Formula; Space group; Case; Functional; Remark; Result; experiment
HfVO4; P-42_1m, no. 113; biaxial ε∥ = -1%, (001) plane; PBE; -; "near-Fermi-level density of states (DOS, window half-width ≈ 0.4 eV) 0.353 states/eV per atom; spin polarization around the Fermi energy 97.76 %; largest single-site spin moment (m_max) 1.017 μ_B"; -
AuAgGa4; Pmn21; +1.6% biaxial strain in the (010) plane; PBEsol; -; "near-Fermi-level density of states (DOS, window half-width ≈ 0.4 eV) 0.330 states/eV per atom; elastic strain energy 3.466 meV per atom; average in-plane stress (σxx + σyy)/2 (tensile > 0) 1.876 GPa"; -
Pd4GeSi3; Pm; +2% uniaxial strain along [100]; PBE; -; "near-Fermi-level density of states (DOS, window half-width ≈ 0.2 eV) 0.266 states/eV per atom; elastic strain energy 1.610 meV per atom; σ (uniaxial, tension positive) 1.827 GPa"; -
GeBi2Te4; I-4m2, no. 119; -; LDA; -; enthalpy of formation 0.0 eV/atom; GeBi2Te4 (R-3m): formation enthalpy = -149.8 kJ/mol, or -0.2218 eV/atom (powder, 298 K, EMF of concentration cells)
Ti3Nb3C4; P3m1; -; MACE-MPA-0 (machine-learned potential); without LO-TO splitting; top zone-centre optical mode 624 1/cm; -
NbAg; P4/nmm; -; PBE; -; "near-Fermi-level density of states (DOS, window half-width ≈ 0.2 eV) 0.799 states/eV per atom; mean Fermi velocity ⟨vF⟩ 4.007 10⁵ m/s"; -
Al4ZrC4; P-3m1, no. 164; -2% [1-100] uniaxial strain; r2SCAN; -; average lateral strain 0.451 %; -
Hf2Zr3O10; C2/m, no. 12; -; PBEsol; -; enthalpy of formation -3.6 eV/atom; -
Pb2TiSnO6; Pmm2, no. 25; pressurized to 8 GPa; HSEsol; -; calculated E_gap 3.6 eV; -
Rb2TaNbO6; P4/mmm; -; PBE; -; volume per atom 13 A^3/atom; -
TiPtSe4; P-3m1, no. 164; -; PET-MAD-S 1.6 (machine-learned potential); doubtful: it includes the strain energy of another functional's geometry; enthalpy of formation -0.9 eV/atom; -
K2TlScBr6; Fm-3m, no. 225; lattice fixed to that of K2TlGaBr6; PBE; -; calculated Eg^dir 2.780 eV; -
MnRhCd2; Fm-3m, no. 225; pressurized to 6 GPa; SevenNet-0 (machine-learned potential); -; volume per atom 16 A^3/atom; -
InGaPAs; R3m, no. 160; -; GFN1-xTB (tight binding); without LO-TO splitting; top zone-centre optical mode 320 1/cm; -
cubic potassium manganese fluoride; -; -; HSEsol; -; largest single-site spin moment (m_max) 4.210 μ_B; ordered moment = 5.1 μB (perovskite, for Mn, neutron diffraction)
NiIBr; -; sheet, +4% biaxial strain in its plane; PBEsol; -; "average distance from each atom to its closest neighbor 2.625 angstrom; thickness between the outermost atoms 2.748 angstrom; shortest I–neighbor distance in the first coordination shell 2.677 angstrom; longest I–X distance (X = first-shell neighbor) 2.677 angstrom"; -
HfZr3S8; P-4m2, no. 115; -; GW (G0W0@PBE); -; calculated Eg^dir 1.504 eV; -
Mo3CrN4; P-6m2, no. 187; biaxial ε∥ = -0.8%, (0001) plane; r2SCAN+SOC; -; volume per atom 9 A^3/atom; -
AlBNP; P-6m2, no. 187; biaxial ε∥ = +1.5%, (0001) plane; PET-OMat-S+D3(BJ) (machine-learned potential); -; "elastic strain energy 11.32 meV per atom; average in-plane stress (σxx + σyy)/2 (tensile > 0) 8.305 GPa"; -
Mo4S6SeTe; P3m1, no. 156; -; GFN1-xTB (tight binding); doubtful: it relaxed to a cell whose proportions differ from the given one's by over 8%; effective mass of electrons 0.87 m₀; -
Mn5Co3N2; Pmm2, no. 25; -; PET-OMat-S (machine-learned potential); -; volume per atom 11 A^3/atom; -
Sr5Cr2VO10; I4mm, no. 107; -; PBE+U; -; magnetic moment 0.1 μ_B/atom; -
RuNiCo2; R3m, no. 160; -; PBE; -; calculated E_gap 0.0 eV; -
AgCrO2; R-3m; on the lattice of NaCrO2; r2SCAN; -; calculated E_gap 1.4 eV; unstrained AgCrO2 (R-3m): band gap = 1.68 eV